| Formula | Space group | System | Functional | Mean atomic volume [Å3/atom] | experiment |
|---|---|---|---|---|---|
| hexagonal CoMnSc₁₂Te₄ | P6̄2m, no. 189 | at 4 GPa | SevenNet-l3i5 (machine-learned potential) | 20.9 | - |
| bcc Al | - | - | PBE | 16.9 | Al (Fm-3m): volume 16.60 Å³/atom (diffraction) |